Computed values

monoclinic CuSeO<sub>3</sub> (copper selenite) [P2<sub>1</sub>/m, monoclinic], on the lattice of AgSeO3 by HISS => maximum site-projected spin moment 0.763 μ_B; vs lab value: CuSeO3 (P21/c): ordered moment 0.73 μB (for Cu, the larger of two copper sites' moments, at 1.5 K, by neutron diffraction, on a powder and a single crystal)
VWSe3Te [P3m1] by r2SCAN+rVV10 (remark: doubtful: the gap is so narrow that the bands may be crossed or inverted) => calculated band gap 0.04 eV
trigonal Nb<sub>3</sub>V<sub>2</sub>CN<sub>4</sub> [P3m1, trigonal] by PET-OMat-S (machine-learned potential) => mean atomic volume 10.3 Å³ per atom
tetragonal BeSnGe<sub>2</sub>P<sub>4</sub> [I-4, tetragonal] by MACE-MPA-0 (machine-learned potential) => lowest zone-centre optic mode frequency (negative when imaginary) 62.55 cm^-1
tetragonal CuTa<sub>2</sub>Sb<sub>3</sub> [P-4m2, tetragonal], on the lattice of CuZr2Sb3 by HSE06 hybrid DFT (remark: without LO-TO splitting) => maximum zone-center phonon frequency (no LO-TO splitting) 158 cm^-1
orthorhombic RaMg<sub>2</sub>TeS<sub>2</sub> [Immm, orthorhombic] by DFT (PBEsol) => electron effective mass m* 0.34 m_0
cubic YAuZnIn [F-43m, cubic] by SCAN+rVV10 => calculated band gap 0.00 eV
RuGaGe [F-43m] by vdW-DF3-opt2 (remark: without LO-TO splitting) => maximum zone-center phonon frequency (no LO-TO splitting) 180 cm^-1
D022 tantalum trialuminide by DFT (PBEsol) (remark: doubtful) => electron-phonon resistivity at 300 K 24.4 μΩ-cm; vs lab value: resistivity 141.9 μΩ cm
YAgO2 [P63/mmc], at 16 GPa by DFT (PBEsol) (remark: without LO-TO splitting) => maximum zone-center phonon frequency (no LO-TO splitting) 745 cm^-1
orthorhombic LaCuIn<sub>2</sub>Si [Imm2, orthorhombic] by r2SCAN meta-GGA => lowest zone-centre optic mode frequency (negative when imaginary) -46.65 cm^-1
trigonal ordered Ge<sub>0.4</sub>Sn<sub>0.6</sub>S<sub>1.4</sub>Se<sub>0.6</sub> [P3m1, trigonal], on the lattice of Ti2Sn3S7Se3 by rVV10 (remark: doubtful: the gap is so narrow that the bands may be crossed or inverted) => calculated minimum direct band gap 0.506 eV